Computed values

When a neutral Ar interstitial in VOCl [Pmmn] (under +1.5% of biaxial strain in the (001) plane, 24-atom cell) is calculated with LDA+U, the total spin magnetic moment of the cell is 16 μB and the largest atomic spin magnetic moment is 1.985 μB.
We ran AM05 on a neutral C interstitial defect in CsSrGa4H4 [No. 10] (40-atom cell) and found that its density of states within about 0.4 eV of the Fermi energy is 0.128 states/eV per atom.
When a Pt-for-Au substitution in AuIn2 [No. 225] (1 in 8) is calculated with revPBE (remark: doubtful), the density of states within about 0.4 eV of the Fermi energy is 0.336 states/eV per atom.
We ran DFT (PBEsol) on Ti2CN [No. 123] and found that its a is 3.003 Å and its c is 4.249 Å.
In the lab, CdTe (F-43m) shows an electron affinity of 4.28 eV. We ran hybrid DFT (HSE06) on the (110) surface of zinc-blende CdTe [F-43m] (4.7 Å film) and found that its electron affinity χ is 3.22 eV.
We ran DFT (r2SCAN) on MgHg2SeTe2 [No. 156] and found that its a is 4.545 Å and its c is 10.99 Å.
When the (110) face of theta-Al2O3 (5.7 Å film) is calculated with PBE+D3(BJ), the ionization potential (IP) is 7.25 eV.
We ran DFT (PBEsol) on a Zr-for-Sc substitution (site 2 of 2) in LaSc2RuO6 [No. 146] (25% Zr) and found that its total spin magnetic moment of the cell is 1 μB and its largest atomic spin magnetic moment is 0.398 μB.
We ran DFT (PBEsol) on a Ga-for-Si substitution (site 2 of 4) in NbSiC2 [No. 156] (8.33% Ga) and found that its a is 3.220 Å, its c is 21.71 Å, its ⟨d_NN⟩ (dopant site, 4-fold coordination) is 2.062 Å and its change in cell volume per atom is 0.795 %.
We ran vdW-DF on K4PtPd [No. 166] and found that its computed band-gap energy is 0.95 eV.
When a neutral N vacancy (site 2 of 4) in α-Si3N4 (28-atom cell, Si-rich) is calculated with DFT (PBEsol), the formation energy E_f is 3.54 eV.
When WTiN2 [No. 164] is calculated with DFT (PBE), the computed band-gap energy is 0.00 eV.
We ran DFT (PBE) on the (010) face of TiMo [No. 65] (7.0 Å film) and found that its surface formation energy is 2.20 J m⁻².
When a free-standing 2D crystal of CdI2-type SnSe2 (2 layers) is calculated with rev-vdW-DF2, the ionization potential (IP) is 6.14 eV.
We ran DFT (PBE) on Te substituting for Cl in rock-salt CsCl [Fm-3m] (1 in 16) and found that its total spin magnetic moment of the cell is 0.997 μB and its largest atomic spin magnetic moment is 0.424 μB.
We ran DFT (PBEsol) on a Cd-for-Au substitution in A15 V3Au [No. 223] (1 in 8) and found that its ΔE_sub is 1.39 eV.
We ran DFT (PBEsol) on the (100) face of IrO2 [No. 136] (9.0 Å film) and found that its work function is 6.26 eV.
When neutral Ga on the Al site (site 1 of 4) in Ga4Al4P7As [No. 156] (48-atom cell, from the pure elements) is calculated with MACE-MPA-0 (machine-learned potential), the formation energy E_f is 0.40 eV.
When the (010) face of AuCu4Al5 [No. 8] (6.2 Å film) is calculated with BLYP (remark: doubtful), the density of states within about 0.2 eV of the Fermi energy is 0.407 states/eV per atom.
When BeO (P63mc) is measured, the electronic permittivity is 2.95 (wurtzite), the refractive index is 1.719 (bromellite (wurtzite type), at 589 nm) and the size of the birefringence is 0.015 (bromellite, at 589 nm). When wurtzite BeO [P63mc] is calculated with DFT (PBE), the average electronic part of the relative permittivity is 3.095, the orientationally averaged refractive index in the long-wavelength limit is 1.759 and the birefringence n_∥ − n_⊥ relative to the optic axis is 0.018.
When Sb substituting for Pb (site 1 of 3) in Pb3GeSi3C5 [P3m1] (1 in 9) is calculated with SevenNet-l3i5 (machine-learned potential), the ΔE_sub is -1.42 eV.
We ran rev-vdW-DF2 on a neutral Mg vacancy (site 2 of 3) in MgSnO2 [No. 6] (24-atom cell, from the pure elements) and found that its formation energy E_f is 4.62 eV.
When the (100) surface of Ga3SbS4 [I4/mmm] (8.1 Å film) is calculated with DFT (PBEsol), the computed band-gap energy is 0.00 eV.
When a P-for-S substitution (site 3 of 4) in MoVS4 [No. 164] (4.17% P) is calculated with vdW-DF-C09, the density of states within about 0.4 eV of the Fermi energy is 0.345 states/eV per atom, the DOS spin polarization near E_F is -5.96 %, the total spin magnetic moment of the cell is 3.821 μB and the largest atomic spin magnetic moment is 0.623 μB.